Computed values

With HSE06+BSE, we obtain for beta-CuCNS (R3m) (uniaxially strained by +0.8% along [11$\bar{2}$0]) a binding energy of the lowest Q = 0 exciton of 0.419 eV, a lowest optically allowed excitonic transition energy of 3.252 eV and a BSE refractive index at 589 nm of 2.321.
With DFT (r2SCAN), we obtain for monoclinic Ga$_2$Se$_3$ a unit cell dimension a of 6.721 Å, a unit-cell parameter b of 11.81 Å, a lattice parameter c of 6.691 Å, a density ρ of 4.969 g/cm^3, a mean NN distance of 2.386 Å and a conventional unit-cell parameter β of 108.6 deg. Experimentally, Ga2Se3 (Cc) has a = 6.661, b = 11.652, c = 6.649 Å (X-ray powder diffraction, on the paper's own axes).
Calculations on HfS$_3$ (P2$_1$/m) (uniaxial ε_[100] = +3%, ε$_⊥$ = 0) with r2SCAN+D3(BJ) yield an average electron effective mass of 0.64 m_0.
With BEEF-vdW, we obtain for Ca3Hg2AsP3 (Cm) an atomic volume of 23.7 A^3/atom.
With MGGAC, we obtain for ordered Y$_2$Si$_{0.5}$Ge$_{0.5}$Se (Cmmm) (in the unit cell of Y$_4$SiGeTe$_2$) a mean density of states in a window of roughly ±0.2 eV centred on E$_F$ of 0.173 states/eV per atom.
With hybrid DFT (HSE06), we obtain for Rb$_2$MnBr$_4$ (I4/mmm) (remark: not the ground state) an atomic volume of 35.5 A^3/atom.
With hybrid DFT (HSE06), we obtain for ordered IrAsTe$_{0.75}$Se$_{0.25}$ (R3) a formation energy of -0.66 eV/atom.
Calculations on RhSn$_2$ (I4/mcm) (+1% biaxial strain parallel to (110)) with DFT (r2SCAN) yield a unit cell dimension a of 6.443 Å, a lattice parameter c of 5.785 Å, a density ρ of 9.413 g/cm^3, a mean NN distance of 2.809 Å, a minimum first-shell distance around Sn of 2.800 Å and a first-shell Sn bond distance (max.) of 3.574 Å. Measurements on unstrained RhSn2 (CoGe2 type) find a density of 9.39 g/cm³ (low-temperature form). Measurements on unstrained RhSn2 (CuAl2 type (C16), I4/mcm) find a = 6.41, c = 5.65 Å.
With DFT (LDA), we obtain for BiNS2F6 (Cmmm) (remark: doubtful: it relaxed to a cell whose proportions differ from the given one's by over 8%) a directional harmonic mean hole mass ⟨1/m$_h$*⟩⁻¹ of 0.891 m_0.
With DFT (PBEsol), we obtain for CoPd5 (Cmmm) a net magnetic moment μ of 0.62 μB/atom.
With DFT (PBEsol), we obtain for Ga2Al2N3P (Cm) (+2% uniaxial strain along [001]) an atomic volume of 13.1 A^3/atom.
Calculations on Ge$_4$Si$_7$C (P3m1) (+0.75% biaxial strain parallel to (0001)) with HISS yield an atomic volume of 19.2 A^3/atom.
With MACE-MPA-0 (machine-learned potential), we obtain for Hf4MoCN4 (I4mm) (remark: without LO-TO splitting) a maximum zone-center phonon frequency (no LO-TO splitting) of 522 cm^-1.
With DFT (r2SCAN), we obtain for TaW$_5$Mo$_4$ (P4/mmm) a reflectance R at λ = 589 nm of 57.50 % and a refractive index at 193 nm of 1.235.
Calculations on ZrSn$_2$PtS$_8$ (P3m1) (uniaxially strained by +3% along [1$\bar{1}$00]) with DD-PBE0 yield a calculated energy band gap of 1.13 eV.
Calculations on YSc$_2$SnC (P4/mmm) with vdW-DF2 yield a mean density of states in a window of roughly ±0.2 eV centred on E$_F$ of 0.557 states/eV per atom, a Hill shear modulus of 62.12 GPa, a Young's modulus E in the Hill approximation of 149.4 GPa, a C$_{11}$ of 177.0 GPa, a C$_{12}$ of 46.38 GPa and a C$_{13}$ of 33.88 GPa.
Calculations on 9R-BaGeO$_3$ with DFT (LDA) yield a formation energy of -2.61 eV/atom.
With optB88-vdW, we obtain for NbRu3 (I4/mmm) (-3.6% uniaxial strain along [001]) an atomic volume of 14.7 A^3/atom.
With DFT (r2SCAN), we obtain for H-type La$_2$Si$_2$O$_7$ (P$\bar{1}$) (uniaxial ε_[010] = +1.6%, ε$_⊥$ = 0) a mean NN distance of 1.767 Å, a minimum first-shell distance around O of 1.601 Å and a first-shell O bond distance (max.) of 1.673 Å.
Calculations on ScMo$_2$AlIn$_3$ (Cmmm) (Cmmm atomic arrangement with 50% mixed pairs) with hybrid DFT (HSE06) (remark: doubtful: it includes the strain energy of another functional's geometry) yield a formation energy of -0.05 eV/atom.
With r2SCAN+SOC, we obtain for trigonal BaFeSeO6 (P312) (fixed BaFeTeO6 cell) a net magnetic moment μ of 0.22 μB/atom.
With SevenNet-0 (machine-learned potential), we obtain for Nb$_6$MoCo$_5$ (Immm) an atomic volume of 15.0 A^3/atom.
With MS-B86bl, we obtain for MnRu5Si4 (P4/mmm) (remark: not the ground state) a net magnetic moment μ of 0.36 μB/atom.
With hybrid DFT (HSE06), we obtain for Ir2Sn2SeS (Pc) (+2.4% biaxial strain in the (010) plane, other dimensions held) a calculated energy band gap of 0.98 eV.